{"formula": "Al4As2PSb", "sg": "Pm, #6", "case": "-2.25% biaxial strain in the (010) plane, other dimensions held", "xc": "DFT (PBEsol)", "min. optical phonon freq. at Γ (imag. as negative) [cm⁻¹]": 40.38}
{"formula": "NbCr2Si6", "sg": "C222", "xc": "MACE-MPA-0 (machine-learned potential)", "min. optical phonon freq. at Γ (imag. as negative) [cm⁻¹]": 180.8}
{"formula": "LaCuOS", "sg": "P4/nmm", "case": "+1% biaxial strain in the (110) plane", "xc": "DFT (PBE)", "min. optical phonon freq. at Γ (imag. as negative) [cm⁻¹]": 55.29, "relative permittivity ε_r (electronic contribution, averaged over directions)": 7.347, "polarization-averaged long-wavelength refractive index": 2.711}
{"formula": "SrPbHf2O6", "sg": "Fm-3m", "xc": "DFT (PBEsol)", "min. optical phonon freq. at Γ (imag. as negative) [cm⁻¹]": -171.4}
{"formula": "GeSi7", "sg": "Amm2", "xc": "DFT (PBEsol)", "min. optical phonon freq. at Γ (imag. as negative) [cm⁻¹]": 86.07}
{"formula": "K8S3Se", "sg": "Pm-3m, #221", "xc": "DFT (PBE)", "min. optical phonon freq. at Γ (imag. as negative) [cm⁻¹]": 64.65}
{"formula": "AsFeI", "sg": "Pmn21, #31", "xc": "DFT (PBE)", "min. optical phonon freq. at Γ (imag. as negative) [cm⁻¹]": 97.79}
{"formula": "Ba2H3NO6", "sg": "P-62m", "case": "+1.2% biaxial strain in the (0001) plane", "xc": "DFT (PBEsol)", "min. optical phonon freq. at Γ (imag. as negative) [cm⁻¹]": -45.58, "relative permittivity ε_r (electronic contribution, averaged over directions)": 2.949, "polarization-averaged long-wavelength refractive index": 1.717, "extraordinary minus ordinary refractive index": -0.052, "measured": "unstrained Ba2H3NO6 (P-62m): size of the birefringence 0.08 (at 589.6 nm, retardation in a polarizing microscope)"}